LDA run on SbSe2 in C2, no. 5 finished: calculated band gap Eg = 0.58 eV
HSE06 run on YCoOsGe2 in I-4m2 finished: calculated band gap Eg = 0.00 eV
HSE06 run on CrAu2 in Pnma, no. 62, at a pressure of 3 GPa finished: calculated band gap Eg = 0.00 eV
PBEsol run on HfMnGa in I4mm finished: calculated band gap Eg = 0.00 eV
PBEsol run on MgFePd6 in P4/mmm, no. 123, +2% biaxial (001) strain at constant perpendicular cell length finished: calculated band gap Eg = 0.00 eV
PBEsol run on YGa in Cmcm, no. 63, [100] axis strained uniaxially by -1% finished: calculated band gap Eg = 0.00 eV
HSE06@PBE run on RbYS2 in R-3m, no. 166 finished: calculated band gap Eg = 3.38 eV; vs experiment: RbYS2 (R-3m): band gap = 4.04 eV (doped, band edge in photoluminescence excitation)
HSE06+D3(BJ) run on HfTiVSe6 in Cm, no. 8, [010] axis strained uniaxially by +3% finished: calculated band gap Eg = 0.00 eV
WC run on CdHg2Zn3Se6 in Pmm2, no. 25 finished: calculated band gap Eg = 0.00 eV
LAK run on LaIr2GeSi in I4mm finished: calculated band gap Eg = 0.00 eV
HSE06 run on alpha-Pt2Si, biaxial ε∥ = +2.4%, (100) plane finished: calculated band gap Eg = 0.00 eV
MGGAC run on Sn2Se3 in C2/c, on the lattice of Pb2Se3 finished: calculated band gap Eg = 0.30 eV